GGA-PBEsol predicts that AgCu2Al (space group I4/mmm, #139) has a lowest optical phonon at the zone centre (negative if imaginary) of 153.3 cm⁻¹, a resistivity from phonons at 300 K (in the basal plane) of 4.957 μΩ cm, a resistivity from phonons at 300 K (along c) of 6.375 μΩ cm, an electron-phonon coupling constant λ of 0.321 and an electrons' mean free path at 300 K of 15.64 nm. r2SCAN+D3(BJ) predicts that ordered Hf0.25Zr0.75I2 (space group R3m, #160) has a lowest optical phonon at the zone centre (negative if imaginary) of 69.40 cm⁻¹. r2SCAN+rVV10 gives In2S3 (space group C2/m) (on the lattice of Sn2S3) a lowest optical phonon at the zone centre (negative if imaginary) of -93.17 cm⁻¹. Experiment gives unstrained GeO2 (P42/mnm) an electronic permittivity of 4.4 (along c). Experiment gives unstrained GeO2 (hexagonal, P3121) a size of the birefringence of 0.04. Experiment gives unstrained GeO2 (quartz, P3121) a refractive index of 1.735. r2SCAN+D3(BJ) gives alpha-quartz GeO2 (space group P3121) (-3% biaxial strain in the (0001) plane) a lowest optical phonon at the zone centre (negative if imaginary) of 137.5 cm⁻¹, a mean electronic relative permittivity of 3.069, a long-wavelength refractive index (mean over directions) of 1.752 and a birefringence (extraordinary less ordinary index) of 0.046. r²SCAN gives RbTaF6 (space group Fm-3m, #225) (uniaxial strain ∥ [111]: +1%) (remark: doubtful: two programs disagree under PBEsol) a lowest optical phonon at the zone centre (negative if imaginary) of 14.44 cm⁻¹. GGA-PBEsol gives Sr3ZnMg3Si2 (space group P-62m, #189) a lowest optical phonon at the zone centre (negative if imaginary) of 96.14 cm⁻¹, a resistivity from phonons at 300 K (in the basal plane) of 81.10 μΩ cm, a resistivity from phonons at 300 K (along c) of 44.58 μΩ cm, an electron-phonon coupling constant λ of 0.410 and an electrons' mean free path at 300 K of 5.007 nm. PET-OMAD-S (machine-learned potential) predicts that Al3NSb2 (space group I-4m2) has a lowest optical phonon at the zone centre (negative if imaginary) of 53.64 cm⁻¹. GGA-PBEsol gives Sc2RuAg2 (space group I4/mmm) a lowest optical phonon at the zone centre (negative if imaginary) of 108.7 cm⁻¹. r²SCAN gives HfGe2 (space group P6222) a lowest optical phonon at the zone centre (negative if imaginary) of 85.76 cm⁻¹. MACE-MPA-0 (machine-learned potential) gives TaRuCo (space group P63/mmc) (+1.5% uniaxial strain along [0001]) a lowest optical phonon at the zone centre (negative if imaginary) of 83.40 cm⁻¹. PET-MAD-S 1.6 (machine-learned potential) gives Sc5Nb2O12 (space group C2/m, #12) a lowest optical phonon at the zone centre (negative if imaginary) of 107.8 cm⁻¹. HISS predicts that PtAg3 (space group Pm-3m, #221) (uniaxial strain ∥ [001]: +1%) has a lowest optical phonon at the zone centre (negative if imaginary) of 111.5 cm⁻¹. r²SCAN gives YCo2SiAs (space group I4mm, #107) (with the lattice vectors of YCo2SiP) a lowest optical phonon at the zone centre (negative if imaginary) of 176.7 cm⁻¹. r2SCAN+D3(BJ) gives Mo3SnS7Te (space group P3m1) (+1% uniaxial strain along [1-100], other dimensions held) a lowest optical phonon at the zone centre (negative if imaginary) of 15.27 cm⁻¹. PET-OMat-S (machine-learned potential) gives Cu2ZnSnS2Te2 (space group Fmm2, #42) (P = 2 GPa) a lowest optical phonon at the zone centre (negative if imaginary) of 49.97 cm⁻¹. GGA-PBEsol gives MgCu2SnTe3Se (space group Cm) a lowest optical phonon at the zone centre (negative if imaginary) of 44.31 cm⁻¹. r²SCAN gives ordered AlP0.5As0.25Sb0.25 (space group R3m, #160) a lowest optical phonon at the zone centre (negative if imaginary) of 55.27 cm⁻¹, a mean lattice thermal conductivity at 300 K of 31.99 W/(m K), a lattice thermal conductivity across the c axis at 300 K of 40.64 W/(m K) and a mean lattice thermal conductivity at 300 K with a single isotope of each element of 32.27 W/(m K). PET-OMat-S (machine-learned potential) predicts that Ca2Cu2Ge2C (space group C2/m) has a lowest optical phonon at the zone centre (negative if imaginary) of 79.43 cm⁻¹. HSE gives LuGa2N3 (space group Imm2, #44) a lowest optical phonon at the zone centre (negative if imaginary) of 115.7 cm⁻¹. vdW-DF2 predicts that NbAl (space group Fd-3m, #227) (with the lattice vectors of WAl) has a lowest optical phonon at the zone centre (negative if imaginary) of 216.8 cm⁻¹. MACE-MPA-0 (machine-learned potential) gives Ge3Si6C (space group Cm, #8) (uniaxial strain ∥ [001]: -1.5%) a lowest optical phonon at the zone centre (negative if imaginary) of 96.18 cm⁻¹. LDA predicts that wurtzite CdTe (space group P63mc) has a lowest optical phonon at the zone centre (negative if imaginary) of 24.88 cm⁻¹. GGA-PBEsol gives ordered MgSi0.5Ge0.5Bi2 (space group I-4, #82) (with the lattice vectors of Mg2SiGeSb4) a lowest optical phonon at the zone centre (negative if imaginary) of -27.07 cm⁻¹. GGA-PBEsol predicts that Cd6Be2Se5Te3 (space group P3m1) has a lowest optical phonon at the zone centre (negative if imaginary) of 15.98 cm⁻¹. HSE predicts that Zr2CoIr3In2 (space group C222, #21) has a lowest optical phonon at the zone centre (negative if imaginary) of 62.70 cm⁻¹. r²SCAN gives AgAlCl4 (space group I-4, #82) a lowest optical phonon at the zone centre (negative if imaginary) of 33.04 cm⁻¹. GGA-PBEsol gives Ag3Pt5 (space group Amm2, #38) a lowest optical phonon at the zone centre (negative if imaginary) of 55.64 cm⁻¹. MACE-MPA-0 (machine-learned potential) gives LiAuH2 (space group R-3m, #166) (uniaxial strain ∥ [11-20]: -1%) a lowest optical phonon at the zone centre (negative if imaginary) of 219.4 cm⁻¹. r²SCAN gives Tl3NbO4 (space group Imm2, #44) a lowest optical phonon at the zone centre (negative if imaginary) of 20.14 cm⁻¹, a mean electronic relative permittivity of 4.748 and a long-wavelength refractive index (mean over directions) of 2.179. r²SCAN gives AuSn (space group P6/mmm) (on the lattice of CuSn) a lowest optical phonon at the zone centre (negative if imaginary) of -98.61 cm⁻¹. GGA-PBEsol gives ZnV2O6 (space group Amm2, #38) (+1% isotropic strain within the (001) plane) a lowest optical phonon at the zone centre (negative if imaginary) of 41.78 cm⁻¹, a mean electronic relative permittivity of 4.098 and a long-wavelength refractive index (mean over directions) of 2.024. EAM (force field) predicts that ZrAuCu4 (space group F-43m, #216) (-0.8% isotropic strain within the (111) plane) has a lowest optical phonon at the zone centre (negative if imaginary) of 76.86 cm⁻¹.